DFT results

Within PBEsol, Sr2Rh2GeSi (space group P4mm) is found to have a ΔEf of -0.8 eV per atom. wurtzite AlSb (space group P63mc) was studied in LDA, where its volume per atom equals 28 Å³ per atom. Measurements on AlSb (F-43m) find a volume of 28.86 Å³/atom (diffraction). Within HSE06, Al2La4O (space group I4/mmm, #139) (on the lattice of La4Ga2O) is found to have a calculated bandgap of 0.0 eV. Within rVV10, Hf2NbSe2Te4 (space group P3m1, #156) (remark: without LO-TO splitting) is found to have a top zone-centre optical mode of 218 cm-1. Within r²SCAN, AlAs3Ga4N2 (space group R3m, #160) is found to have a lattice parameter a of 3.672 angstrom, a cell parameter along the c axis of 45.53 angstrom, a ρ of 5.235 g/cc and a mean distance to the closest neighbouring atom of 2.170 angstrom. Ge2Ni2RuTi (space group P4mm, #99) was studied in PET-OMat-S (machine-learned potential), where its volume per atom equals 14 Å³ per atom. Pd3Ni3GeSi5 (space group P4mm) was studied in PET-OMat-S (machine-learned potential), where its bulk modulus B equals 152 GPa. AlC3Hf4 (space group P6_3/mmc, #194) (-0.5% biaxial strain in the (11-20) plane) was studied in r²SCAN, where its lattice strain Δd/d0 of the (11-20) planes equals 0.225 %. Fe4Pd3Pt (space group I4/mmm, #139) (spins alternating (110) planes) was studied in r²SCAN, where its calculated bandgap equals 0.0 eV. Within MACE-MPA-0 (machine-learned potential), In2GaBAs4 (space group I-42m) is found to have an elastic stiffness coefficient c44 of 34.11 GPa, a Hill-averaged Poisson ratio of 0.312, a Vickers hardness HV from an empirical formula of 4.054 GPa, a longitudinal sound speed in the polycrystalline material of 4.309 km s⁻¹, a transverse wave speed cT in a polycrystalline solid of 2.251 km s⁻¹ and a θD from elastic constants of 260.3 K. Al8Cu4Np (space group I4/mmm, #139) (+3% biaxial strain in the (001) plane) was studied in PBEsol, where its net magnetization equals 0.3 μB per atom. Within r²SCAN, AsGa2In2N3 (space group Pm, #6) (remark: doubtful: a label or description may not fit the structure that was computed) is found to have a lattice parameter a of 6.249 angstrom and a cell parameter along the c axis of 7.110 angstrom. Fe3Ge (space group Fm-3m) (+2% biaxial strain in the (110) plane, other dimensions held) was studied in r²SCAN, where its net magnetization equals 1.7 μB per atom. In experiments on unstrained Fe3Ge (Fm-3m), the saturation moment per atom is 1.323 μB (saturation magnetisation). Within OFR2, Mo2Se2Te4Ti (space group P-6m2, #187) (remark: doubtful: it includes the strain energy of another functional's geometry) is found to have a ΔEf of -0.6 eV per atom. Co2NiPd6 (space group Fmmm, #69) (-1.5% biaxial strain in the (001) plane) was studied in PBEsol, where its net magnetization equals 0.7 μB per atom. Within LDA, ordered Si0.5Ge0.25Sn0.25 (space group Pmm2, #25) (+1.5% biaxial strain in the (001) plane) is found to have a calculated bandgap of 0.0 eV. Within HISS, Mn2Fe3Pt2Pd (space group Pmm2) (remark: not the ground state) is found to have a net magnetization of 2.5 μB per atom. Mn5Ta4V (space group P4/mmm, #123) was studied in BEEF-vdW, where its density of states N(E) averaged over approximately EF ± 0.2 eV equals 0.290 states/eV per atom. Within GFN1-xTB (tight binding), CdPb5SeTe5 (space group P3m1, #156) (-2.4% biaxial strain in the (0001) plane) is found to have a volume per atom of 29 Å³ per atom. SnTi3 (space group Pm-3m, #221) was studied in OFR2, where its density of states N(E) averaged over approximately EF ± 0.2 eV equals 1.317 states/eV per atom. Co2Fe8PdPt (space group C2/m, #12) was studied in PBEsol+DMFT, where its largest long-lived d-shell local moment in the paramagnetic state equals 2.153 μ_B and its highest instantaneous on-site magnetic moment of the d electrons equals 2.549 μ_B. Within r²SCAN, Al6CoCuPt4 (space group I4/mmm, #139) (+1% biaxial strain in the (001) plane, other dimensions held) is found to have a density of states N(E) averaged over approximately EF ± 0.4 eV of 0.344 states/eV per atom, an E_strained − E_unstrained of 3.175 meV atom⁻¹ and an avg. in-plane stress (+ = tension) of 3.694 GPa. Within r2SCAN+D3(BJ), F2Xe (space group Fm-3m, #225) (remark: doubtful) is found to have a ρ of 4.705 g/cc. In experiments on F2Xe (body-centred tetragonal, I4/mmm), the density is 4.32 g/cm³ (298 K). AgIn2LiSe4 (space group I-4, #82) (+2% biaxial strain in the (100) plane) was studied in GLLB-SC, where its conduction-band effective mass equals 0.16 m_e. CoFe4Ta5 (space group P4/mmm, #123) was studied in PBEsol, where its ρ equals 14.18 g/cc, its mean distance to the closest neighbouring atom equals 2.619 angstrom, its lattice parameter a equals 3.033 angstrom, its cell parameter along the c axis equals 15.11 angstrom and its average distance from the Fe site to its 8 nearest neighbors equals 2.621 angstrom. MnPt2Ti (space group P4/mmm, #123) was studied in PBEsol, where its density of states N(E) averaged over approximately EF ± 0.2 eV equals 0.719 states/eV per atom, its mean Fermi speed equals 3.522 10⁵ m/s, its spin polarization near EF equals -46.25 %, its G_Hill equals 110.5 GPa, its Young's modulus (Voigt–Reuss–Hill average) equals 280.9 GPa and its elastic stiffness coefficient c11 equals 286.4 GPa. Within HSE03, ordered ScBiTe0.5Se0.5 (space group P4mm, #99) (+1% biaxial strain in the (100) plane) is found to have an E_strained − E_unstrained of 1.410 meV atom⁻¹ and an avg. in-plane stress (+ = tension) of 0.936 GPa. Hf3Ni4 (space group I4/mmm, #139) was studied in MACE-MPA-0 (machine-learned potential), where its softest optical mode frequency at q = 0 (negative if unstable) equals 56.53 cm-1. ordered Mg0.25Zn0.75CN2 (space group R-3m, #166) was studied in r²SCAN, where its bulk modulus B equals 120 GPa. Within GAM, ordered Cd0.25Hg0.75S (space group R3m, #160) (-1.2% uniaxial strain along [11-20]) is found to have a volume per atom of 28 Å³ per atom. O6Sc2Sr3 (space group I4/mmm, #139) (+4.5% shear strain between [100] and [001]) was studied in EV93, where its directionally averaged hole effective mass (harmonic mean) equals 1.366 m_e. N5Ta2W3 (space group Amm2, #38) (+2% biaxial strain in the (001) plane) was studied in r²SCAN, where its lattice parameter a equals 2.946 angstrom, its cell length b equals 2.947 angstrom, its cell parameter along the c axis equals 24.77 angstrom, its ρ equals 15.19 g/cc, its mean distance to the closest neighbouring atom equals 2.215 angstrom and its shortest N nearest-neighbour distance equals 2.190 angstrom.